PBE+D3(BJ) gives 2H-SnS₂ ((0001) plane strained biaxially by +1%, remaining dimensions unchanged) a lowest q = 0 optical phonon frequency ν_opt (minus sign if imaginary) of 195.7 cm⁻¹.
GGA-PBEsol gives VPtSi [F-43m] an average volume per atom of 16.0 Å3/atom.
GGA-PBE gives GdCuGa₂ [#65] a net spin moment of 1.79 μB per atom.
MACE-MPA-0 (machine-learned potential) predicts that ScGe2TaO6 [Pmm2] has an E_form of -2.32 eV atom⁻¹.
GGA-PBE predicts that Ni₄Hg₃Si₃ [#6] (remark: doubtful: it includes the strain energy of another functional's geometry) has an E_form of -0.07 eV atom⁻¹.
PET-OMAD-S (machine-learned potential) predicts that ScB₅P₆ [#38] (remark: doubtful: it includes the strain energy of another functional's geometry) has an E_form of 0.18 eV atom⁻¹.
LDA gives MgScGaO₄ [#160] ((0001) plane strained biaxially by +1.6%, remaining dimensions unchanged) an orientationally averaged effective hole mass (harmonic average) of 1.419 m_0.
GGA-PBE gives RhPt₂Pd₂Au₃ [#10] (remark: doubtful: the k-mesh, or the interpolation on it, may be too coarse) a net spin moment of 0.13 μB per atom.
TPSS gives CoNi₃B₂ [#42] a net spin moment of 0.19 μB per atom.
MACE-MPA-0+D3(BJ) (machine-learned potential) predicts that Zn₄OSe₃ [#160] has a lowest q = 0 optical phonon frequency ν_opt (minus sign if imaginary) of -90.39 cm⁻¹.
PET-OMat-S+D3(BJ) (machine-learned potential) gives chalcopyrite BeSiN₂ (+1.2% uniaxial deformation along [001]) an average volume per atom of 8.3 Å3/atom. Experimentally, unstrained BeSiN2 (Pna21) has a volume of 8.36 Å³/atom (diffraction).
PET-OMat-S (machine-learned potential) predicts that Ti₃VO₈ [#115] (under 2.5 GPa) has an average volume per atom of 11.5 Å3/atom.
PW91 gives a sheet of W₃MoS₇Te (biaxially strained in plane by +1.2%) a me* of 0.35 m_0.
HSE predicts that Si2SnGeO8 [Cmm2] has a calculated energy gap of 4.36 eV.
WC predicts that cubic perovskite CsMgF₃ has a calculated energy gap of 6.90 eV.
vdW-DF2 predicts that CdHgBe₃Se₅ [#44] (uniaxial [100] strain of +2.4%, laterally clamped) has a me* of 0.14 m_0.
GGA-PBE predicts that MgZnSSe [#156] ((0001) plane strained biaxially by +2%, remaining dimensions unchanged) has a me* of 0.20 m_0.
PET-MAD-S 1.6 (machine-learned potential) predicts that GaInBi₂ [#156] has an E_form of -0.03 eV atom⁻¹.
PBE+D3(BJ) predicts that W4S5Se3 [P3m1] has a ρ of 8.568 g/cc, an average nearest-neighbour interatomic distance of 2.451 Å, an a of 3.199 Å, a unit-cell parameter c of 24.77 Å and an average of the 6 shortest interatomic distances from the W site of 2.456 Å.
HSE gives MgTiS₃ [#8] a calculated minimum direct band gap of 0.822 eV.
RPBE gives a sheet of In2SbI an orientationally averaged effective hole mass (harmonic average) of 0.164 m_0.
mBJ gives β-quartz GeO₂ (remark: doubtful) an orientationally averaged effective hole mass (harmonic average) of 6.872 m_0.
HSE gives In₂Ga₂N₃As [#6] (uniaxial [100] strain of +1.5%, laterally clamped) (remark: doubtful: the step to a band edge, which was taken from another method's bands, may not hold here) a calculated energy gap of 0.00 eV.
r²SCAN predicts that Fe2Ru3Ni3 [Pmmm] has a calculated energy gap of 0.00 eV.